1. Nb3W6Mo2 (space group C2/m): HSE06 DOS near EF (about ±0.4 eV) 0.356 states/eV per atom
2. CuRhNb4 (space group Cmmm): r²SCAN (remark: doubtful: two programs disagree under PBEsol) index of refraction n for 589 nm light 3.268
3. Cu2Ni (space group C2/m), at 16 GPa: HSE06 mean atomic volume 10 Å³/atom
4. α-CO (space group P2_13): LDA single-crystal elastic constant C11 11.19 GPa, single-crystal elastic constant C12 19.04 GPa, single-crystal elastic constant C44 0.97 GPa; vs experiment: C11 2.41 GPa (α, 61 K, ultrasonic), C12 1.44 GPa (α, 61 K, ultrasonic)
5. TlHgKCl6 (space group P312): PET-OMAD-S (machine-learned potential) bulk modulus 14 GPa
6. Np2KTe6 (space group Immm), +2% biaxial strain in the (001) plane: MACE-MPA-0 (machine-learned potential) elastic strain energy 5.126 meV atom⁻¹, mean in-plane stress (negative in compression) 1.136 GPa
7. Y3Co7Ir2 (space group R-3m): HSE06 DOS near EF (about ±0.4 eV) 0.449 states/eV per atom, spin polarization near EF -16.69 %, maximum spin magnetic moment on a single atom 2.091 μ_B
8. WNi2Si3 (space group R3m): r²SCAN formation energy from the elements -0.1 eV atom⁻¹
9. TaHfTeSSe2 (space group C2/m): r²SCAN+D3(BJ) lattice parameter a 12.57 Å, b-axis lattice constant 7.218 Å, c 8.912 Å, density 7.636 g/cm³, average nearest-neighbor distance ⟨dNN⟩ 2.597 Å, lattice angle β of the conventional cell 133.3 °
10. CuAg (space group P2_1/m): TM (remark: doubtful: it includes the strain energy of another functional's geometry) formation energy from the elements 0.1 eV atom⁻¹
11. Au3CuRb4O8 (space group Cm): r²SCAN mean atomic volume 21 Å³/atom
12. Ni6PdFe (space group P4/mmm): r²SCAN polycrystalline longitudinal sound velocity 5.896 km/s, vt (polycrystal) 3.109 km/s, θD from the mean sound velocity 461.1 K
13. Pt5Ir (space group C2/m), at 8 GPa: HSE12 mean atomic volume 15 Å³/atom
14. alpha-TeO2, +2% biaxial strain in the (001) plane: SCAN+rVV10 mean atomic volume 15 Å³/atom; vs experiment: unstrained TeO2 (P41212): volume 14.70 Å³/atom (diffraction)
15. ReO3 (space group P6/mmm), on the lattice of WO3: PBEsol minimum optical phonon frequency ω_min at the Γ point (imaginary modes negative) 68.94 cm-1
16. PtCoY2 (space group P4/mmm): v2-sregTM net spin moment 0.2 μ_B/atom